First-principles data

Lu(OH)2Cl (space group P21/m) by hybrid DFT (HSE06) → theoretical minimum direct energy gap 6.39 eV
cubic Na4FeI6F (space group F-43m) by r2SCAN+U → atomic volume 40.9 Å³/atom
trigonal NaLaAu2Si2 (space group P-3m1) by DFT (PBE) → ΔHf -0.50 eV/atom
rhombohedral PaOF3 (space group R32) by r2SCAN+rVV10 → magnetic moment 0.00 μ_B/atom
orthorhombic Na8Pd9Pb3 (space group Cmm2) by DFT (r2SCAN) → ΔHf -0.23 eV/atom
tetragonal BaGaAlTe4 (space group P4/nbm) by G0W0 from r2SCAN (with r2SCAN's spin-orbit coupling added) → theoretical direct bandgap Eg,dir (G0W0 with SOC) 1.91 eV, theoretical minimum direct gap minus fundamental gap from G0W0 with spin-orbit coupling 0.00 eV
monoclinic LaBiOS2 by hybrid DFT (HSE06) → theoretical energy band gap 1.25 eV [experiment: LaBiOS2 (layered BiS2-type, P4/nmm): band gap = 1.1 eV (ceramic, 300 K, ultraviolet photoemission)]
NaBeAlP2 (space group P2/m) by hybrid DFT (HSE06) → theoretical energy band gap 2.06 eV
monoclinic LuBiCl6 (space group P21/m) by r2SCAN+rVV10 → ΔHf -1.91 eV/atom
trigonal Rb3NiPd2F9 (space group P-3m1) by r2SCAN+U → atomic volume 15.1 Å³/atom
tetragonal BaMgSi2O6 (space group I4/mmm), no spin by r2SCAN+rVV10 → B0 86 GPa
Mn2OsO6 (space group C2) by DFT (r2SCAN) (remark: the magnetic order is undecided) → magnetic moment 0.00 μ_B/atom
triclinic (C4H8S2)(Br2) (space group P-1) by r2SCAN+D4 → magnetic moment 0.00 μ_B/atom
cubic LiMnPdGe (space group F-43m) by DFT (r2SCAN) → mass density 7.03 g/cc, decomposition energy (negative if stable) 21 meV/atom, E_coh 3.64 eV/atom, density of states at the Fermi level 0.23 per eV per atom
orthorhombic RbRuIO6 (space group Imma) by DFT (r2SCAN) → ΔHf -0.90 eV/atom
orthorhombic SiO2 (space group Fdd2) by r2SCAN0 → magnetic moment 0.00 μ_B/atom
La2Mn2O3S2 (space group I4/mmm), start: HSE06 by spin-polarised G0W0 from HSE06 → height of the lowest empty d state above the conduction band bottom from one-shot GW on top of HSE06 0.00 eV
rhombohedral DyLuS3 (space group R3) by DFT (r2SCAN) (remark: 4f levels left out) → theoretical energy band gap 2.65 eV
orthorhombic Na2CuAlP2 (space group Ibam) by r2SCAN+rVV10 → mass density 3.10 g/cc, decomposition energy (negative if stable) -24 meV/atom, E_coh 3.44 eV/atom
monoclinic CsAuSe3 (space group C2/c) by hybrid DFT (HSE06) → theoretical minimum direct energy gap 2.05 eV
LuPtBe (space group P63/mmc) by DFT (r2SCAN) → mass density 12.29 g/cc, decomposition energy (negative if stable) 47 meV/atom, E_coh 5.53 eV/atom, density of states at the Fermi level 0.55 per eV per atom
hexagonal YAgGe (space group P-62m) by DFT (r2SCAN) → magnetic moment 0.00 μ_B/atom
orthorhombic Yb2LuCuSe4 (space group Cmc21) by r2SCAN+rVV10 → ΔHf -1.81 eV/atom
K2NaGaAs2 (space group Ibam) by r2SCAN+rVV10 → ΔHf -0.65 eV/atom